First-principles data

| Compound | Space group | System | measured | Method | Calculated energy gap [eV] |
|---|---|---|---|---|---|
| moncheite (platinum ditelluride) | - | - | PtTe2 (1T monolayer, P-3m1): band gap 0.51 eV (monolayer, film, scanning tunneling spectroscopy) | PBE+D3(BJ) | 0.00 |
| MgAgAs-type LuNiSb | - | - | - | DFT-HSE06 | 0.35 |
| ordered W₀.₅Mo₀.₅N | P6₃/mmc | uniaxial strain ε = +0.75% along [0001] | - | DFT-r2SCAN | 0.00 |
| Sc₂GaN₃ | I4/mmm | - | - | PBEsol0 | 2.15 |
| TiSiC₂ | P3m1 | - | - | DFT-PBEsol | 0.65 |
| antiperovskite Sc₃InN | Pm-3m | biaxial ε∥ = +0.5%, (001) plane | - | DFT-PBE | 0.00 |
| Cu₂GeO₂ | C2/c | - | - | DFT-PBE | 1.18 |
| tetragonal molybdenum disilicide | - | - | - | revPBE | 0.00 |
| Ga₂AlP₃ | I-4m2 | biaxial ε∥ = +1%, (110) plane | - | HSE06@PBE | 2.14 |
| ordered In₀.₅Ga₀.₅AlSe₃ | Cm | - | - | DFT-HSE06 | 1.33 |
| Ti₄C₃N | Pm-3m | (001) in-plane biaxial strain of +1.6%, no out-of-plane cell relaxation | - | DFT-PBEsol | 0.00 |
| ordered AlP₀.₂₅As₀.₅Sb₀.₂₅ | Pmm2 | uniaxial strain ε = +0.5% along [001] | - | PBE+D3(BJ) | 0.92 |